We ran RPBE on Bi2TiO5 (space group Cmc21) (compare: mixture) and found that its V0 (RPBE) is 18.00 A^3/atom and its RPBE enthalpy of formation ΔHf at 0 K is -1.803 eV/atom.
When KScGe2O6 (space group C2/c) is calculated with DFT (r2SCAN), the mass density is 4.10 g cm⁻³, the E_compound − E_competing phases is -17 meV/atom and the atomization energy per atom is 5.40 eV/atom.
When the (001) surface of TaCuAl (space group Amm2) is calculated with DFT (r2SCAN), the γ_surf is 2.55 J/m2.
We ran DFT (r2SCAN) on YMg2In3 (space group Cmmm) and found that its atomic volume is 23.6 A^3/atom.
When a (110) slab of Tl5Hg2Te5 (space group C2/m) is calculated with r²SCAN+rVV10, the γ_surf is 0.36 J/m2.
We ran DFT (r2SCAN) on wurtzite-stannite Cu2HgSiS4 and found that its G-modulus is 30 GPa and its Young modulus is 81 GPa.
We ran DFT (r2SCAN) on Mg3TaIr4 (space group Im-3m) and found that its K0 is 203 GPa.
We ran DFT (r2SCAN) on a (01-15) slab of palmierite-type Ba3Nb2O8 (space group R-3m) and found that its γ_surf is 0.63 J/m2.
When imiterite (Ag2HgS2) is calculated with DFT (r2SCAN), the atomic volume is 20.7 A^3/atom. In the lab, it shows a volume of 20.34 Å³/atom (diffraction).
We ran DFT (r2SCAN) on GdB2C2 (space group P4/mbm) and found that its G-modulus is 131 GPa and its Young modulus is 316 GPa.
When a (21-34) slab of Sc3AlO6 (space group R-3) is calculated with DFT (r2SCAN), the γ_surf is 1.51 J/m2.
When Zr10In3Bi3 (space group P-62m) is calculated with r²SCAN+rVV10, the ΔEf is -0.45 eV/atom.
We ran DFT (r2SCAN) on a (110) slab of Zn4Sn2O7(O3) (space group Imm2) and found that its γ_surf is 0.78 J/m2.
We ran r²SCAN, from the optical spectrum on Nb4Co4Si7 (space group I4/mmm) and found that its Drude plasma frequency is 2.39 eV.
We ran DFT (r2SCAN) on Mn5Si3-type Zr5Si3 (space group P63/mcm) and found that its intrinsic (phonon-limited) resistivity along the easy transport direction at 300 K is 25.52 μΩ·cm.
When a (10-10) slab of Ga(IO3)3 (space group P63) is calculated with DFT (r2SCAN), the IP is 7.84 eV.
When Ho2Cr2C3 (space group C2/m) is calculated with Meep, on r²SCAN, the dense-line contrast of the mask is 96.7 % and the mask ΔBF between two pitches is 6.2 nm.
We ran DFT (r2SCAN) on CaNiSiN (space group P4/nmm) and found that its atomic volume is 13.9 A^3/atom.
When RaTi2O5 (space group C2) is calculated with hybrid DFT (HSE06), the theoretical minimum vertical gap between the valence and conduction bands is 4.18 eV and the theoretical band-gap energy (incl. SOC) is 3.75 eV.
When a (112) slab of Nb4MoMn (space group P4/mmm) (spin-restricted) is calculated with DFT (r2SCAN), the γ_surf is 2.69 J/m2.
When the (11-1) surface of SrPbO2 (space group C2/c) is calculated with DFT (r2SCAN), the IP is 4.64 eV.
We ran DFT (r2SCAN) on Sc3MgRh4 (space group R-3m) and found that its G-modulus is 65 GPa and its Young modulus is 169 GPa.
When Zr2CuSb3 (space group P-4m2) is calculated with DFT (r2SCAN), the mass density is 7.62 g cm⁻³, the E_compound − E_competing phases is 64 meV/atom and the N(EF) is 0.45 per eV per atom.
When Sc3TaN4 (space group R-3m) is calculated with Meep, on r²SCAN, the wire-grid extinction ratio (ER) at λ = 365 nm is 9.5 dB and the transmittance of the wire-grid polariser at a wavelength of 365 nm is 75 %.
We ran DFT (r2SCAN) on MoPt2Si3 (space group Pmc21) and found that its atomic volume is 14.7 A^3/atom. Experimentally, MoPt2Si3 (Pmc21) has a volume of 14.57 Å³/atom (293 K, diffraction).
When CaHf(BO3)2 (space group R-3) is calculated with r²SCANh, the atomic volume is 11.2 A^3/atom.
We ran DFT (r2SCAN) on Zr4Os2N (space group Fd-3m) and found that its bandwidth of hyperbolic dispersion is 0.00 eV, its C* (CIE L*C*h) is 5, its CIE 1976 lightness (L*) is 80, its a* (redness/greenness) is -2, its b* (yellowness/blueness) is 4 and its minimum plasma energy over polarizations is 1.64 eV.
When CeNi(BO3)2 (space group R-3) is calculated with r²SCAN+U, the atomic volume is 10.6 A^3/atom.
When Zn2GaO2N (space group Cmc21) is calculated with strained cells' levels (r²SCAN, without spin-orbit coupling), the deformation potential constant E1 for electrons is 4.6 eV.
When Ir3Zn (space group Imm2) is calculated with Ziman's formula (on r²SCAN's electron-phonon coupling, with PBEsol's spin-orbit correction), the phonon-limited TCR at 300 K (r2SCAN, including any SOC correction) is 0.358 % per K.
We ran DFT-PBEsol on LiLa3Se4 (space group Pm-3m) (wavelength: 633, thickness: 10) and found that its minimum plasma energy over polarizations is 4.03 eV, its ratio of the second-largest to the largest principal plasma energy is 1, its 633 nm reflectivity is 13 %, its negative of the ratio of the real to the imaginary part of the permittivity at 633 nm is 0.00, its CIE 1976 lightness (L*) is 49 and its a* (redness/greenness) is -3.
When Y6C2N (space group C2/m) is calculated with DFT (r2SCAN), the K0 is 69 GPa.